{"formula": "zirconium trisulphide (ZrS3)", "sg": "P21/m, no. 11", "xc": "PBEsol", "calculated band gap Eg [eV]": 0.92, "experiment": "band gap = 1.91 eV"}
{"formula": "MnB", "sg": "Cmcm", "case": "(100) surface, 8.7 Å film", "xc": "LDA", "magnetic moment per atom [μ_B/atom]": 0.96}
{"formula": "In2ZrF6", "sg": "C2/m, no. 12", "case": "(010) facet, 15.5 Å film", "xc": "HSE12s", "calculated band gap Eg [eV]": 3.89}
{"formula": "stannite Cu2ZnSiTe4", "sg": "I-42m, no. 121", "case": "As_Zn, 1 in 4", "xc": "r2SCAN", "a [Å]": 6.071, "cell length c [Å]": 11.74, "⟨dNN⟩ (dopant site, 4-fold coordination) [Å]": 2.813, "relative variation of the volume per atom [%]": 1.713}
{"formula": "TiCoSn", "sg": "Pnma, no. 62", "xc": "LDA", "remark": "doubtful: it includes the strain energy of another functional's geometry", "ΔEf [eV/atom]": -0.43}
{"formula": "monoclinic manganese metagermanate", "case": "(001) facet, 5.2 Å film", "xc": "PBEsol", "remark": "not the ground state; doubtful: two programs disagree under PBEsol", "highest spin magnetic moment among all atomic sites [Bohr magnetons]": 3.976}
{"formula": "Heusler NbCo2Al", "sg": "Fm-3m, no. 225", "case": "Na_Nb, 1 in 8", "xc": "r2SCAN", "substitution energy [eV]": 3.49}
{"formula": "Au5Ag4", "sg": "I4/mmm, no. 139", "case": "(100) facet, 17.3 Å film", "xc": "EAM (force field)", "surface energy per unit area [J/m²]": 1.15}
{"formula": "Pd2NiTe2", "sg": "Ibam", "case": "(010) surface, 16.9 Å film", "xc": "r2SCAN+rVV10", "average DOS within approximately ±0.2 eV of the Fermi level [states/eV per atom]": 0.532}
{"formula": "Ti5Ru4Zn", "sg": "P4/mmm, no. 123", "xc": "r2SCAN", "average DOS within approximately ±0.2 eV of the Fermi level [states/eV per atom]": 0.265}
{"formula": "SrCuMnTe3", "sg": "P21/m, no. 11", "case": "(001) facet, 9.0 Å film", "xc": "r2SCAN", "magnetic moment per atom [μ_B/atom]": 0.69}
{"formula": "Mg2Pd4Sn3", "sg": "C2/m, no. 12", "xc": "r2SCAN", "ΔEf [eV/atom]": -0.59}